Computed values

| Formula | Symmetry | Method | V(300 K) from an ML potential including phonons [Å^3/atom] | experimental value |
|---|---|---|---|---|
| CaFeO₃ | No. 62 | a learned potential, at 300 K with vibrations, on a structure that the potential relaxed and DFT didn't | 10.70 | - |
| YGeSbO₆ | No. 149 | a learned potential, at 300 K with vibrations, on a structure that the potential relaxed and DFT didn't | 12.02 | - |
| Ca₆Al₇O₁₆ | No. 220 | a learned potential, at 300 K with vibrations, on a structure that the potential relaxed and DFT didn't | 14.90 | volume = 14.79 Å³/atom (diffraction) |
| ScBO₃ | No. 167 | a learned potential, at 300 K with vibrations, on a structure that the potential relaxed and DFT didn't | 10.01 | - |